| Crystal | Symmetry | System | Method | Remark | Theoretical min. direct gap [eV] | lab value |
|---|---|---|---|---|---|---|
| gamma-germanium nitride | - | -1.5% equibiaxial strain in (001) | DFT (PBEsol) | - | 2.016 | - |
| wurtzite gallium nitride | - | - | DFT (PBE) | - | 1.981 | band gap = 3.5 eV (hexagonal, 0 K) |
| CuPt-ordered GaP₀.₅As₀.₅ | R3m, #160 | - | revPBE+D3 | - | 0.747 | GaP0.5As0.5 (alloy, F-43m): smallest direct gap = 2.04 eV (polycrystal, 1e+17 carriers per cm³, 300 K, electroreflectance) |
| As1 O6 Pb1 Sb1 | P312, #149 | - | HSE06@PBE | - | 3.584 | - |
| Pt1 Se2 Te2 Ti1 | - | nanosheet, +2% uniaxial strain along the shortest lattice vector | r2SCAN meta-GGA | doubtful: the gap is so narrow that the bands may be crossed or inverted | 0.302 | - |
| Ge9 Si5 | R3m, #160 | +1.6% equibiaxial strain in (0001) | RPBE | - | 0.356 | - |
| As2 Ba1 Cd1 O7 | P1̄, #2 | +1.5% equibiaxial strain in (001) | DFT (PBE) | - | 2.707 | - |
| pre-perovskite lead titanate | I4/m, #87 | (001) plane strained biaxially by +2.25%, remaining dimensions unchanged | DFT (PBE) | - | 2.404 | - |
| ordered Mg₀.₅Zn₀.₅O | P3m1, #156 | +1.5% equibiaxial strain in (0001) | GW (G₀W₀@PBE) | - | 3.680 | Mg0.5Zn0.5O (alloy, P63mc): band gap = 4.5 eV (film) |
| ordered In₀.₅Ga₀.₅N | P3m1, #156 | +1% equibiaxial strain in (0001) | DFT-LDA | - | 0.192 | In0.5Ga0.5N (alloy, wurtzite, P63mc): band gap = 1.75 eV (film, 295 K, optical absorption) |
| Ge4 S2 Se1 Te1 | Pm, #6 | +1% equibiaxial strain in (001) | GW (G₀W₀@PBE) | - | 1.109 | - |
| Ge1 O8 Pb7 | Cm, #8 | at the lattice parameters of Sn₇GeO₈ | DFT-LDA | - | 1.154 | - |
| rubidium aluminate (RbAlO₂) | Fd3̄m, #227 | - | DFT-LDA | - | 3.373 | - |
| Ba1 Hf2 O6 Sr1 | Pmm2, #25 | +3% equibiaxial strain in (100) | DFT (PBEsol) | - | 3.928 | - |
| ordered SnS₀.₈₇₅Se₀.₁₂₅ | Fmm2, #42 | at the lattice parameters of Pb₈S₇Se | HSE06 hybrid DFT | doubtful | 1.423 | - |
| ordered Sn₀.₀₆₂₅Ge₀.₁₈₇₅Si₀.₇₅ | Cm, #8 | +0.8% equibiaxial strain in (100) | HSE06@PBE | doubtful: the step to a band edge, which was taken from another method's bands, may not hold here | 0.965 | - |
| cubic Ba2BiTaO6 | Fm-3m | - | HSE06@PBE | - | 3.874 | Ba2BiTaO6 (R-3): band gap = 3.2 eV (film, 40 nm, optical absorption) |
| KLiBrI | R3m | at 1.5 GPa | DFT (PBEsol) | - | 3.736 | - |
| C1 S1 Ti1 Zn1 | R3m, #160 | - | HSE06+D3(BJ)-ATM+SOC | - | 1.661 | - |
| tetragonal perovskite barium titanate | - | uniaxial [001] strain of -1% | HSE06 hybrid DFT | - | 3.755 | unstrained BaTiO3 (tetragonal, P4mm): smallest direct gap = 3.13 eV (single crystal, 298 K, from k^2 extrapolation, optical absorption edge) |
| Ga1 In1 O3 | R3c, #161 | +1.5% equibiaxial strain in (112̄0) | HSE06@PBE | - | 2.826 | unstrained Ga1 In1 O3 (β-Ga2O3 type, C2/m): band gap = 3.3 eV (approximate) |
| elpasolite Cs2NaLuCl6 | Fm-3m | - | DFT (PBEsol) | - | 5.359 | - |
| Mg3ZnO4 | Pm-3m | +1% biaxial strain in the (001) plane | GW (G₀W₀@PBE) | - | 5.006 | - |
| Cd1 S1 Se1 Zn1 | Pmm2, #25 | - | r2SCAN meta-GGA | - | 1.520 | Cd0.5Zn0.5S0.5Se0.5 (wurtzite, P63mc): band gap = 2.45 eV (film, 300 K, optical transmission) |